Crystal; Space group; System; experiment; Method; Remark; E_form [eV atom⁻¹]
PtFeNi₂; R3m; -; -; DFT (PBE); -; -0.01
TaWCN; Pmm2; -; -; DFT (PBE); -; -0.55
PbSn₄Se₅; I4/mmm; -; -; PET-MAD-S 1.6 (machine-learned potential); -; -0.47
Ga₃InSb₄; P3m1; -; -; PBE+D3(BJ); -; -0.06
Sr₂HfZrO₆; P4mm; -; -; SevenNet-0 (machine-learned potential); -; -3.31
InGaAlSb₃; P3m1; -; -; DFT-LDA; -; -0.13
fluorite-type PtAl2; Fm-3m; -; formation enthalpy = -252 kJ/mol, or -0.8706 eV/atom (quoted from the de Boer and Pretorius compilations); DFT (PBEsol); -; -0.86
TaSi2CGe2; P3m1; -; -; DFT (PBE); -; 0.32
ScLu₂AlO₆; P-6m2; -; -; MACE-MPA-0+D3(BJ) (machine-learned potential); -; -3.68
CoNiCu₂; P4mm; -; -; DFT (PBEsol); -; 0.05
CsSrBr₃; Pnma; -; -; DFT (PBE); -; -2.12
KNa₂AuO₂; I4mm; -; -; DFT (PBEsol); -; -1.09
Co₃Pd; Imm2; FM; -; DFT (PBEsol); doubtful: it includes the strain energy of another functional's geometry; 0.10
SnSiO4; Fmmm; -; -; r2SCAN meta-GGA; doubtful; -2.15
CdZnO₂; P-4m2; -; -; revTPSS; doubtful: it includes the strain energy of another functional's geometry; -1.12
CrB; Pnma; -; CrB (orthorhombic, Cmcm): formation enthalpy = -75.4 kJ/mol; MACE-MPA-0 (machine-learned potential); -; -0.53
MoSeTe; P63mc; -; -; PET-OMat-S+D3(BJ) (machine-learned potential); -; -0.46
ZrCoH₃; Cmcm; -; -; PW91; doubtful: it includes the strain energy of another functional's geometry; -0.42
YZr₂Ni₃Al₃; Cm; -; -; DFT (PBE); -; -0.64
WVSSe₃; P3m1; -; -; DFT-LDA; doubtful: it includes the strain energy of another functional's geometry; -0.76
Pt₃Hg₃Sn₂; Pm; -; -; DFT (PBEsol); -; -0.18
K₁₀N₃I; P-6m2; -; -; DFT (PBEsol); -; 0.17
K₃FeTi₇O₁₇; Cm; -; -; PBE+U; -; -3.16
AlInAu2Sb4; P222; -; -; DFT (PBEsol); -; 0.04